Q: What does DFT-r2SCAN give for the (111) surface of Cu2CdSiTeS3 (Cm)?
A: The surface energy is 0.41 J/m².

Q: What does DFT-r2SCAN give for orthorhombic Sc2SeS2 (Immm)?
A: The shear modulus is 38 GPa and the Young's modulus is 94 GPa.

Task: estimate the DFT-r2SCAN result for SrPb2V2O8 (R-3m).
Answer: net moment 0.00 μB per atom

Q: What does DFT-r2SCAN give for the point defect V_Ni (q = 0) in hexagonal NiW4S8 (P6_3mc)?
A: The change of the net moment by a vacancy is 0.00 μB.

Task: estimate the DFT-r2SCAN result for cubic Ti12(PO4)N12 (I-43m).
Answer: net moment 0.00 μB per atom

Q: What does DFT-r2SCAN give for a (100)-oriented surface of tetragonal TaVC2 (I4_1/amd)?
A: The work function is 3.92 eV.

Q: What does DFT-r2SCAN give for monoclinic Y4Sc3S8 (C2/m)?
A: The energy of formation is -2.27 eV per atom.

Q: What does DFT-r2SCAN give for monoclinic Cs3BaSrBiO6 (C2)?
A: The density is 6.20 g/cm³, the energy above competing phases is 24 meV/atom and the cohesive energy is 3.97 eV/atom.

Task: estimate the DFT-r2SCAN result for LiMgPO4 (R3).
Answer: volume 11.7 Å³ per atom
Experimentally, LiMgPO4 (Pnma) has a volume of 10.05 Å³/atom (diffraction).

Q: What does DFT-r2SCAN give for monoclinic HgIr2S5 (C2/m)?
A: The bulk modulus is 59 GPa.

Task: estimate the DFT-HSE06 result for monoclinic CsRbSiTe3 (C2/m).
Answer: calculated band gap 1.67 eV

Task: estimate the HSE06 with spin-orbit coupling where it matters, at 300 K result for tetragonal BaSr3Ti4O12 (I4mm).
Answer: density-of-states mass of the electrons in HSE06 1.06 mₑ

Q: What does DFT-HSE06 give for tetragonal Nd3Ge2Si4N11 (P4bm) (remark: 4f levels left out)?
A: The calculated least direct gap is 3.96 eV.

Task: estimate the r²SCAN+U result for monoclinic Li3Mo4O8 (P2).
Answer: volume 10.9 Å³ per atom

Task: estimate the DFT-r2SCAN result for monoclinic BaPbO2 (C2/c).
Answer: density 7.81 g/cm³, energy above competing phases 59 meV/atom and cohesive energy 4.67 eV/atom

Task: estimate the r²SCAN+U+rVV10 result for tetragonal Y2Mo2O7 (I4_1/a).
Answer: shear modulus 93 GPa and Young's modulus 241 GPa

Task: estimate the DFT-r2SCAN result for trigonal BiZn6Al6Ir5O24 (P-3m1).
Answer: bulk modulus 179 GPa

Q: What does the study of a defect (r²SCAN, against HSE06's band edges) give for the point defect Ag_i in tetragonal Hf2GeSiO8 (I-4)?
A: The defect's formation energy in mid-gap, under the growth that favours it is 7.14 eV and the mid-gap cost of interstitial Ag from its element is 7.14 eV.

Task: estimate the DFT-r2SCAN result for MgCoGaO4 (Imma).
Answer: bulk modulus 208 GPa

Task: estimate the DFT-r2SCAN result for a (0001)-oriented surface of rhombohedral B3C17 (R-3).
Answer: surface energy 2.97 J/m²

Task: estimate the r²SCAN+rVV10 result for a (001)-oriented surface of tetragonal KBi2 (P4/nmm).
Answer: work function 1.94 eV

Q: What does r²SCAN+rVV10 give for the (01-18) surface of Cs4Mg3GeI12 (R-3m) (remark: perhaps lowered by a distortion)?
A: The surface energy is 0.25 J/m².

Q: What does DFT-r2SCAN give for orthorhombic DyRuSi2 (Cmcm)?
A: The bulk modulus is 137 GPa.

Task: estimate the DFT-r2SCAN result for rhombohedral Sc3Hf4N8 (R-3m).
Answer: density 8.74 g/cm³, energy above competing phases 73 meV/atom, cohesive energy 7.02 eV/atom and states at Fermi level 0.11 per eV per atom

Task: estimate the DFT-r2SCAN result for monoclinic AlTaO4 (P2/c).
Answer: density 7.50 g/cm³, energy above competing phases 9 meV/atom and cohesive energy 7.02 eV/atom
In the lab, AlTaO4 (alumotantite, Pbcn) shows a density of 7.47 g/cm³.

Task: estimate the DFT-r2SCAN result for RbFe6Co14Ga10 (P-4m2).
Answer: calculated band gap 0.00 eV

Task: estimate the DFT-r2SCAN result for W9Si18N36F (P-6m2).
Answer: net moment 0.00 μB per atom

Task: estimate the DFT-r2SCAN result for trigonal Ir5Sn4I2 (P-3m1).
Answer: density 11.19 g/cm³, energy above competing phases 175 meV/atom, cohesive energy 4.73 eV/atom and states at Fermi level 0.69 per eV per atom

Q: What does DFT-r2SCAN give for tetragonal In2AsSe (P4/mmm)?
A: The shear modulus is 38 GPa and the Young's modulus is 96 GPa.

Task: estimate the DFT-r2SCAN result for rhombohedral Pt2Si3 (R-3m).
Answer: energy of formation -0.34 eV per atom

Q: What does DFT-r2SCAN give for the (112) surface of YPdAu (I4mm)?
A: The surface energy is 1.20 J/m².

Task: estimate the DFT-r2SCAN result for tetragonal Gd2YAl3Si2O10N2 (I4_1/a).
Answer: density 5.56 g/cm³, energy above competing phases 61 meV/atom and cohesive energy 6.62 eV/atom